Calculated properties

[GGA-PBEsol] orthorhombic CoHf₂Ni₃Si₄ (C222, no. 21), -3% uniaxial strain parallel to [100]: lattice constant a = 5.073 Å, lattice constant b = 9.756 Å, lattice constant c = 5.246 Å, density = 9.010 g/cm³, mean distance to the nearest neighbour = 2.341 Å, shortest distance from Co to its first shell of neighbours = 2.228 Å
[optB88-vdW] tetragonal Ca₂N₂Zn (I4/mmm, no. 139), +2.4% strain along the [110] axis, no transverse cell relaxation: calculated band gap = 0.8 eV; vs experimental value: unstrained Ca2N2Zn (crystalline Ca2N2Zn, I4/mmm): band gap = 1.6 eV (powder)
[GGA-PBE] monoclinic AuNaO₂ (C2/m, no. 12): volume = 14 Å³/atom
[GGA-PBEsol] Sr2ZrTiO6 (P4/mmm): volume = 13 Å³/atom
[GGA-PBE] monoclinic O₈TaTi₃ (P2/m, no. 10): volume = 11 Å³/atom
[SevenNet-0 (machine-learned potential)] In6GaSb7 (R3m): formation energy = -0.1 eV/atom
[GGA-PBE] rutile O₂Ti (P4₂/mnm, no. 136), (001) biaxial strain, ε = +1.5%: lowest optical phonon at the zone centre (negative if imaginary) = -124.8 cm⁻¹
[GGA-PBEsol] L12 CuPt₃ (Pm-3m, no. 221): density of states within about 0.2 eV of the Fermi level = 0.812 states/eV per atom, shear modulus (Hill average) = 83.08 GPa, Young's modulus (Hill average) = 224.9 GPa, elastic constant C11 = 328.9 GPa, elastic constant C12 = 218.6 GPa, elastic constant C44 = 109.3 GPa
[GFN1-xTB (tight binding)] TiSi4C5 (R3m): mean electron effective mass = 1.71 m_e
[GGA-PBEsol] orthorhombic Al₂O₅Si (Pnnm, no. 58), +3% uniaxial strain parallel to [001]: lattice constant a = 7.702 Å, lattice constant b = 7.871 Å, lattice constant c = 5.751 Å, density = 3.087 g/cm³, mean distance to the nearest neighbour = 1.714 Å, shortest distance from O to its first shell of neighbours = 1.630 Å; vs experimental value: Al2O5Si (Pnnm): a = 7.799, b = 7.905, c = 5.559 Å (295 K, diffraction, on the paper's own axes); unstrained Al2O5Si (andalusite, Pnnm): density = 3.2 g/cm³
[GGA-PBE] rhombohedral Ge₇S₂Se₅ (R-3m, no. 166): formation energy = -0.2 eV/atom
[GGA-PBEsol] tetragonal BePb₂SrTi (P4/nmm, no. 129), fixed CaBeTiPb₂ cell (remark: doubtful): net magnetic moment = 0.3 μB/atom
[LDA (VWN)] tetragonal Cd₂MgO₆W (I4/m, no. 87): mean electron effective mass = 0.32 m_e
[GGA-PBEsol] monoclinic Al₃BiO₆ (Cm, no. 8): calculated band gap = 1.4 eV
[GGA-PBE] B3 AgBr, (001) biaxial strain, ε = +1%: density = 4.954 g/cm³, mean distance to the nearest neighbour = 2.735 Å, shortest distance from Br to its first shell of neighbours = 2.735 Å, longest distance from Br to its first shell of neighbours = 2.735 Å, strain normal to the (001) plane = -1.716 %; vs experimental value: unstrained AgBr (Fm-3m): density = 6.32 g/cm³
[rigid-ion Morse (force field)] trigonal Nd₂O₃ (P-3m1, no. 164), (0001) biaxial strain, ε = +1.5%: energy relative to the unstrained cell = 3.610 meV/atom, mean in-plane stress, positive in tension = 2.371 GPa
[HSEsol] ScSn2VO6 (P4/mmm): calculated band gap = 0.0 eV
[GGA-PBEsol] tetragonal Cl₄CrCs₂ (I4/mmm, no. 139): net magnetic moment = 0.6 μB/atom
[PBE+D3(BJ)] Hf4S2Se3Te3 (P3m1), +1% uniaxial strain along [1-100]: volume = 25 Å³/atom
[PET-OMat-S (machine-learned potential)] cubic Ni₂Y (Fd-3m, no. 227): shear modulus (Hill average) = 46.95 GPa, Young's modulus (Hill average) = 124.2 GPa, elastic constant C11 = 165.1 GPa, elastic constant C12 = 92.54 GPa, elastic constant C44 = 55.81 GPa, Poisson's ratio (Hill average) = 0.323
[GGA-PBE] monoclinic CrP₃V₃ (C2/m, no. 12): net magnetic moment = 0.0 μB/atom
[GGA-PBE] ZrHf3Si4 (Pm): density = 8.868 g/cm³, mean distance to the nearest neighbour = 2.595 Å, lattice constant a = 5.265 Å, lattice constant b = 3.793 Å, lattice constant c = 6.930 Å, β of the conventional cell = 90.09 °
[PET-OMat-S (machine-learned potential)] WMoAl10 (P312), at 4 GPa: volume = 15 Å³/atom
[GGA-PBEsol] trigonal Mg₂Sb₂Yb (P-3m1, no. 164) (remark: without LO-TO splitting): highest zone-center phonon frequency = 243 cm-1